When Pb2SnS2Se [I4/mmm] is calculated with PET-OMat-S (machine-learned potential), the volume is 27 Å³ per atom.
When MoSi2-type Ti2Pd [I4/mmm, tetragonal] is calculated with DFT (PBEsol), the volume is 16 Å³ per atom. In the lab, it shows a volume of 16.00 Å³/atom (diffraction).
We ran rev-vdW-DF2 on Ag2CuRu [P3m1, trigonal] and found that its volume is 15 Å³ per atom.
We ran optB88-vdW on RuMo [P-3m1, trigonal] and found that its volume is 15 Å³ per atom.
We ran DFT (PBE) on L12 Pt3Sn [Pm-3m, cubic] (at 8 GPa) and found that its volume is 16 Å³ per atom. Experiment gives Pt3Sn (Pm-3m) at ambient pressure a volume of 16.00 Å³/atom (diffraction).
We ran DFT (PBEsol) on Ba2TeSe [P4/mmm, tetragonal] and found that its volume is 39 Å³ per atom.
When IrAl2 [P4/mmm] is calculated with WC, the volume is 17 Å³ per atom.
When AgCuAl2 [Fm-3m, cubic] is calculated with DFT-LDA, the volume is 14 Å³ per atom.
When zinc telluride [F-43m, cubic] (-0.8% biaxial strain in the (001) plane) is calculated with DFT (PBEsol), the volume is 28 Å³ per atom. Experimentally, unstrained ZnTe (F-43m) has a volume of 28.22 Å³/atom (diffraction).
When MgAgP [F-43m] is calculated with DFT-LDA, the volume is 18 Å³ per atom.
When Ga3Pt [Pm-3n] is calculated with DFT (PBEsol), the volume is 16 Å³ per atom.
We ran r2SCAN meta-GGA on AgNCO [R3m, rhombohedral] and found that its volume is 15 Å³ per atom.
We ran MACE-MPA-0 (machine-learned potential) on Lu [P63/mmc] (+2% biaxial strain in the (0001) plane) and found that its volume is 30 Å³ per atom. Experiment gives unstrained Lu (P63/mmc) a volume of 29.50 Å³/atom (diffraction).
When Al2BP3 [P3m1, trigonal] (-2.4% biaxial strain in the (0001) plane) is calculated with PET-OMat-S (machine-learned potential), the volume is 17 Å³ per atom.
We ran DFT (PBEsol) on zinc-blende CdSe [F-43m] and found that its volume is 28 Å³ per atom. Experiment gives CdSe (P63mc) a volume of 28.05 Å³/atom (diffraction).
We ran DFT-LDA on marcasite iron disulfide (at 5 GPa) and found that its volume is 12 Å³ per atom. As measured, FeS2 (Pnnm) at ambient pressure has a volume of 13.61 Å³/atom (diffraction).
When MoPdSi2 [P4/mmm, tetragonal] is calculated with PET-OMat-S (machine-learned potential), the volume is 14 Å³ per atom.
When Zn2STe [P-4m2] is calculated with Stillinger-Weber (force field), the volume is 24 Å³ per atom.
When MgCdZnS3 [P3m1] is calculated with PET-OMAD-S (machine-learned potential), the volume is 22 Å³ per atom.
When GaBP2 [P-4m2, tetragonal] (-0.5% biaxial strain in the (001) plane) is calculated with rSCAN, the volume is 16 Å³ per atom.
We ran AM05 on barium orthogermanate [I4/mmm, tetragonal] and found that its volume is 15 Å³ per atom.
When Al4Sb3As [R3m] is calculated with PET-MAD-S 1.6 (machine-learned potential), the volume is 28 Å³ per atom.
We ran DFT-LDA on wurtzite boron phosphide and found that its volume is 11 Å³ per atom. In the lab, BP (F-43m) shows a volume of 11.68 Å³/atom (diffraction).
We ran MACE-MPA-0 (machine-learned potential) on Ti2IrAl [P4/mmm, tetragonal] (remark: doubtful: it relaxed to a cell whose proportions differ from the given one's by over 8%) and found that its volume is 15 Å³ per atom.